Calculated properties

Cd₂STe [#8], neutral Cd vacancy (V_Cd) (site 2 of 4), 32-atom cell by DFT (PBEsol) (remark: doubtful) => net spin moment of the cell 0.129 μB, largest spin moment on one atom 0.017 μB
L12 PdCu3 [Pm-3m], Y substituting for Pd, 1 in 8 by DFT (PBEsol) => substitution energy 0.7 eV
Nb5Ru3 [P4/mmm], neutral Ru vacancy (site 2 of 2), 32-atom cell, Ru-rich by PET-OMAD-S (machine-learned potential) => defect formation energy 2.0 eV
La2Ni7 [R-3m] by DFT (PBEsol) => volume 14 Å³ per atom [observed: La2Ni7 (P63/mmc): volume 15.21 Å³/atom (diffraction)]
Sc3InC [R-3m] by hybrid DFT (HSE06) (remark: doubtful: the average over energy may be far from the value at the Fermi level itself, and can even change the other way) => density of states within about 0.4 eV of the Fermi level 0.116 states/eV per atom
HfCrP [#62], (001) facet, 7.5 Å film by DFT (PBEsol) => density of states within about 0.2 eV of the Fermi level 0.754 states/eV per atom, largest spin moment on one atom 0.000 μB
MgZn2S2Se [Imm2] by DFT (PBEsol) => hole mass (harmonic mean over directions) 0.445 m_e, shear modulus (Hill average) 24.90 GPa, Young's modulus (Hill average) 66.40 GPa, Poisson's ratio (Hill average) 0.333, longitudinal speed of sound in a polycrystal 5.073 km/s
Y₆RuSb₂ [#189] by PET-MAD-S 1.6 (machine-learned potential) => volume 27 Å³ per atom